First-principles data

[PET-OMAD-S (machine-learned potential)] CsSb2 (Fd-3m): longitudinal speed of sound in a polycrystal = 3.159 km/s, transverse speed of sound in a polycrystal = 1.780 km/s, elastic Debye temperature = 184.2 K
[HSE06@PBE] spinel ZnIn2O4 (Fd-3m, no. 227), +2.4% uniaxial strain along [001]: calculated band gap = 2.56 eV
[PBEsol] ScCu2InO4 (C2/m), +2% uniaxial strain along [001]: electron effective mass = 0.51 electron masses
[PET-OMat-S (machine-learned potential)] Na3As-type Na3Sb: elastic constant C44 = 7.26 GPa, Poisson's ratio (Hill average) = 0.245, longitudinal speed of sound in a polycrystal = 3.506 km/s, transverse speed of sound in a polycrystal = 2.037 km/s, elastic Debye temperature = 216.8 K
[MACE-MPA-0 (machine-learned potential)] tetragonal SrCaZr2O6 (P4/mmm, no. 123): volume = 14.6 Å³ per atom
[PBEsol] orthorhombic Pb2ZrTiO6 (Amm2, no. 38), +0.75% biaxial strain in the (001) plane: hole mass (harmonic mean over directions) = 0.566 m_e, energy relative to the unstrained cell = 0.891 meV/atom, mean in-plane stress, positive in tension = 1.538 GPa
[PBE] trigonal PtNiAl3 (P3m1, no. 156), +1% biaxial strain in the (0001) plane: strain normal to the (0001) plane = -0.478 %
[vdW-DF-C09] tetragonal Ba2ZrSnO6 (P4/mmm, no. 123): calculated smallest direct gap = 2.165 eV; vs expt.: BaZr0.5Sn0.5O3 (alloy, Pm-3m): band gap 4.2 eV (UV-vis diffuse reflectance at room temperature)